Experimentally, Ga2O3 (monoclinic beta, C2/m) at ambient pressure has a highest zone-centre phonon of 766.9 cm⁻¹ (single crystal, 293 K, polarized micro-Raman). PBEsol gives β-Ga2O3 (C2/m) (under 10 GPa) (remark: without LO-TO splitting) a top zone-centre optical mode of 777 1/cm. PBEsol predicts that monoclinic Ga2Au2P2SbAs (P2) (remark: without LO-TO splitting) has a top zone-centre optical mode of 373 1/cm.